* BaSr2Ca3As6 [R32, #155]: BEEF-vdW volume 30.6 Å³/atom
* Ta2Nb3TiC6 [P3m1, #156]: DFT-PBEsol elastic tensor component C33 557.4 GPa, elastic tensor component C44 251.2 GPa, Poisson's ratio (Voigt–Reuss–Hill average) 0.220, speed of sound (longitudinal, polycrystalline) 7.912 km s⁻¹, transverse sound velocity vt of the polycrystalline aggregate 4.738 km s⁻¹, Debye characteristic temperature from elastic data 705.7 K
* orthorhombic barium indium oxide, uniaxial [100] strain of +2.4%: r²SCAN+D4 calculated minimum direct energy gap 1.323 eV; vs experiment: Ba2In2O5 (Ima2): optical gap = 2.94 eV (at an unstated temperature, by diffuse reflectance spectroscopy, on a polycrystal)
* MgZnCd2Te4 [Cm, #8], (010)-plane biaxial strain: -1.5%: DFT (LDA) E_strain 3.114 meV/atom, average in-plane stress (σxx + σyy)/2 (tensile > 0) -1.071 GPa
* Ti5Ni3 [P4/mmm]: DFT-PBEsol (remark: without LO-TO splitting) ω_max(Γ) 303 cm⁻¹
* Nb2TiSnS8 [P-1, #2]: vdW-DF-cx DOS within ~0.4 eV of EF 0.431 states/eV per atom
* AuAgCl6 [R-3, #148], (0001)-plane biaxial strain: -0.5%: DFT-PBEsol E_strain 0.126 meV/atom, average in-plane stress (σxx + σyy)/2 (tensile > 0) -0.073 GPa
* Sc2AlGaN4 [C2/m, #12]: DFT-r2SCAN volumetric mass density 4.990 g/cc, mean nearest-neighbour (NN) spacing 2.126 Å, lattice parameter a 10.02 Å, lattice parameter b 3.075 Å, c lattice constant 5.326 Å, ∠(a, c) of the conventional cell 100.3 deg